{"formula": "monoclinic TcVO6", "sg": "C2", "xc": "HSE", "calculated electronic band gap [eV]": 2.67}
{"formula": "orthorhombic La4AsO4I", "sg": "Cmmm", "xc": "r2SCAN+rVV10", "magnetic moment [μ_B/atom]": 0.00}
{"formula": "tetragonal Rh4SrCsGe4", "sg": "P4/mmm", "case": "(001) slab", "xc": "r²SCAN", "electron work function [eV]": 0.74}
{"formula": "orthorhombic Al4NiLa", "sg": "Cmcm", "xc": "r²SCAN", "magnetic moment [μ_B/atom]": 0.00}
{"formula": "Au/Pd(100) system at a growth temperature of 330 K and a deposition flux of 0.003 monolayers/s", "xc": "PBE barriers and bonds in kinetic Monte Carlo", "log₁₀ of the surface density of islands in 1/cm²": 12.11, "seed-layer fraction not covered at 1 monolayers [%]": 1.28}
{"formula": "La2Ru2Al", "sg": "Cmce", "xc": "r²SCAN", "formation enthalpy [eV atom⁻¹]": -0.45}
{"formula": "orthorhombic In2BaTe4", "sg": "Cccm", "case": "compare: elements", "xc": "GGA-PBEsol", "V_PBEsol [Å^3/atom]": 36.59, "E_form at the PBEsol level [eV atom⁻¹]": -0.755}
{"formula": "hexagonal Laves phase Al2Hf", "xc": "r²SCAN", "atomic volume [Å^3/atom]": 17.1}
{"formula": "rhombohedral W2CO2", "sg": "R-3m", "xc": "r²SCAN", "atomic volume [Å^3/atom]": 11.3}
{"formula": "K4FeCrO8", "sg": "P21/m", "xc": "r²SCAN", "D_calc [g/cm³]": 2.84, "E_hull (compound itself excluded from the hull) [meV atom⁻¹]": 0, "cohesive energy Ec [eV atom⁻¹]": 4.30}
{"formula": "arsenic-doped ZnTe with a dopant concentration of 10^17.45 cm⁻³, grown at 700 °C with anion share 0.6 and a hydrogen partial pressure of 10^0 bar", "xc": "VASP (PBEsol with hybrid band edges)", "log10 of the free hole concentration p in cm⁻³": 17.36, "acceptor binding energy [eV]": 0.0495, "compensating charge density (log10 of the value in cm⁻³)": 13.39, "supersaturation Δμ [eV]": -0.306}
{"formula": "tetragonal Pt7UTh2", "sg": "I4/mmm", "xc": "r²SCAN", "maximum local moment m_max [μB]": 1.79, "net magnetization [T]": 0.00, "abs(P(EF)) [%]": 0.0, "energy by which FM order is favored over the best competing order [meV per magnetic atom]": -20}
{"formula": "orthorhombic GaLaO3", "case": "(100) slab", "xc": "r²SCAN", "specific surface energy [J/m2]": 1.35}
{"formula": "H|Si1Ge1|Br at −1.5% strain with 5×10¹² electrons per cm²", "xc": "VASP (PBE, rigid bands)", "electric-field-induced change in Eg [meV]": -75, "capacitance-equivalent thickness (CET) [nm]": 1.77}
{"formula": "cubic BaSnO3", "sg": "Pm-3m", "xc": "HSE", "calculated electronic band gap [eV]": 2.64, "measured": "band gap = 3.2 eV (perovskite)"}
{"formula": "SnS–50% SnSe solid solution with 10^19.6 cm⁻³ Na doping, grown at 650 °C (anion share 1)", "xc": "HSE (33% exact exchange) defect energies in mass action", "log10 of the free hole concentration p in cm⁻³": 19.76, "common logarithm of the solubility per cubic centimeter": 20.07, "supersaturation Δμ [eV]": -0.159}
{"formula": "H in Pd containing 1000 ppm of vacancies at 130 °C", "xc": "VASP (PBEsol)", "migration energy [eV]": 0.318, "trap binding energy Eb [eV]": 0.182, "log10 of the apparent Sieverts' law constant in mol/(m³ Pa^0.5)": 3.86, "log10 permeability (mol/m/s/Pa^0.5)": -6.948}
{"formula": "diamond (C), doped with 10^19 cm⁻³ B, grown at 1700 °C with 10^−1 bar of hydrogen, annealed at 600 °C", "xc": "VASP (PBEsol)", "remark": "hydrogen from H2 or its compound with the anion, whichever gives it the lower chemical potential", "log10 of the free hole concentration p in cm⁻³": 17.73, "supersaturation Δμ [eV]": -1.09}
{"formula": "Sr2Ta2O7", "sg": "Cmcm", "xc": "r²SCAN", "atomic volume [Å^3/atom]": 14.0, "measured": "Sr2Ta2O7 (Cmc21): volume = 13.84 Å³/atom (diffraction)"}
{"formula": "LaNiGa2", "sg": "Cmmm", "case": "(131) surface", "xc": "RPBE", "ΔE_ads of undissociated N2 at the RPBE level [eV]": -0.36}
{"formula": "CsCl-type RhMg", "sg": "Pm-3m", "case": "(100) slab", "xc": "GGA-PBE", "specific surface energy [J/m2]": 1.75}
{"formula": "Ba2TeF2", "sg": "I4/mmm", "xc": "r2SCAN+rVV10", "D_calc [g/cm³]": 5.54, "E_hull (compound itself excluded from the hull) [meV atom⁻¹]": -20, "cohesive energy Ec [eV atom⁻¹]": 5.14}
{"formula": "LiAlTiO4", "sg": "P4122", "xc": "r2SCAN+rVV10", "D_calc [g/cm³]": 3.58, "E_hull (compound itself excluded from the hull) [meV atom⁻¹]": 39, "cohesive energy Ec [eV atom⁻¹]": 6.24}
{"formula": "GdNi2", "sg": "Fd-3m", "xc": "r²SCAN", "maximum local moment m_max [μB]": 7.13, "net magnetization [T]": 1.80, "abs(P(EF)) [%]": 19, "energy by which FM order is favored over the best competing order [meV per magnetic atom]": 8, "measured": "saturation magnetisation = 1.696 T (MgCu2 type, 0 K)"}